Computed values

compound; space group; case; functional; remark; result; measured
rhombohedral GeBiSbTe4; R3m; -; DFT (LDA); -; elastic constant C44 36.87 GPa; -
cubic TiCoF6; Fm-3m; (001) in-plane biaxial strain of -3%; AM05; not the ground state; magnetization M 0.38 Bohr magnetons per atom; -
alpha-Sr2VO4; I4/mmm; -; WC; -; magnetization M 0.12 Bohr magnetons per atom; -
hexagonal SnCs4PI3; P-6m2; +1% [0001] uniaxial strain; DFT (PBE); doubtful; strain-induced change in total energy 0.784 meV atom⁻¹; -
tetragonal Fe8LaCa3; P-4m2; -; DFT (PBE); -; theoretical k-mesh bandgap (can be wider than the actual bandgap, values under 0.1 eV given as 0) 0.00 eV; -
trigonal ordered Ge0.875Sn0.125; P3m1; (0001) in-plane biaxial strain of +3%; GFN1-xTB (tight binding); -; volume 26.2 A^3/atom; -
tetragonal CuSnPF; P4/mmm; +1.5% shear, axes [001] and [100]; DFT (PBEsol); -; "average DOS within approximately ±0.2 eV of the Fermi level 0.140 states/eV per atom; strain-induced change in total energy 0.231 meV atom⁻¹; shearing stress 0.302 GPa"; -
Ta3NbS8; -; sheet, +2% biaxial strain in its plane; DFT (PBEsol); -; minimum optical phonon frequency ω_min at the Γ point (imaginary modes negative) 87.98 cm⁻¹; -
tetragonal ordered Sn0.1Si0.4Ge0.5; I-4; -0.5% [001] uniaxial strain; GFN1-xTB (tight binding); -; theoretical Eg^dir 0.934 eV; -
orthorhombic NbTa2Si6; C222; (100) in-plane biaxial strain of -0.8%; DFT (PBE); -; "average DOS within approximately ±0.2 eV of the Fermi level 0.362 states/eV per atom; strain-induced change in total energy 2.887 meV atom⁻¹; mean in-plane stress (negative in compression) -3.850 GPa"; -
orthorhombic TiZrSrBaO6; Pmmm; -; rVV10+U; -; volume 13.8 A^3/atom; -
trigonal Mg3O2Te; P-3m1; -; SevenNet-0 (machine-learned potential); doubtful: it relaxed to a cell whose proportions differ from the given one's by over 8%; minimum optical phonon frequency ω_min at the Γ point (imaginary modes negative) 54.73 cm⁻¹; -
ScInO3; C2/m; -; DFT (PBEsol); -; mh* (harmonic average over directions) 2.646 m_0; -
trigonal ZrSiC2; P3m1; (0001) in-plane biaxial strain of +1.6%; DFT (r2SCAN); -; volume 13.6 A^3/atom; -
cubic PZO; -; -; SCAN; -; "G_Hill 85.65 GPa; Young's modulus (Voigt–Reuss–Hill average) 220.8 GPa; elastic constant C11 335.6 GPa; elastic constant C12 93.59 GPa; elastic constant C44 67.77 GPa"; C11 = 212 GPa (cubic perovskite, single crystal, paraelectric phase, 151 K above Tc, slightly clamped, Brillouin light scattering), C44 = 62.6 GPa (cubic perovskite, single crystal, paraelectric phase, close to the antiferroelectric transition temperature, Brillouin light scattering)
trigonal Cd2SbBr; P3m1; -; SevenNet-0 (machine-learned potential); -; "G_Hill 5.98 GPa; Young's modulus (Voigt–Reuss–Hill average) 16.79 GPa; elastic constant C11 44.05 GPa; elastic constant C12 34.73 GPa; elastic constant C13 18.65 GPa; elastic constant C33 37.81 GPa"; -
ErNiSi; Pnma; -; DFT (PBE); -; "a-axis lattice constant 6.788 Å; length of lattice vector b 4.136 Å; c 7.110 Å"; b = 4.14, c = 7.16 Å (polycrystal, 295 K, powder X-ray diffraction, on the paper's own axes)
tetragonal AlTc2; I4/mmm; -; PET-OMAD-S (machine-learned potential); -; volume 13.8 A^3/atom; -
orthorhombic NbIr2RuO8; Cmm2; (001) in-plane biaxial strain of +1%; DFT (PBEsol); -; "a-axis lattice constant 6.508 Å; length of lattice vector b 6.628 Å; c 6.104 Å; crystallographic density Dx 8.911 g/cm³; average nearest-neighbor distance ⟨dNN⟩ 1.975 Å; distance from iridium to the closest atom in its first coordination shell 1.977 Å"; -
orthorhombic Mo4Ta3Ti; Cmm2; (010) in-plane biaxial strain of +1%; DFT (r2SCAN); -; "average DOS within approximately ±0.2 eV of the Fermi level 0.895 states/eV per atom; strain-induced change in total energy 2.814 meV atom⁻¹; mean in-plane stress (negative in compression) 2.633 GPa"; -
Pb2CdSn3Te6; P4/mmm; -; revTPSS; doubtful: it includes the strain energy of another functional's geometry; E_f -0.32 eV atom⁻¹; -
orthorhombic PtNiLiO4; Pmc2_1; -; DFT (r2SCAN); -; magnetization M 0.26 Bohr magnetons per atom; -
hexagonal SnCu3; P6_3/mmc; -; MACE-MPA-0 (machine-learned potential); -; volume 14.5 A^3/atom; SnCu3 (Cmcm): volume = 14.28 Å³/atom (293 K, diffraction)
tetragonal PbTiBa2O6; P4/mmm; -; DFT (PBE); doubtful: it includes the strain energy of another functional's geometry; E_f -2.33 eV atom⁻¹; -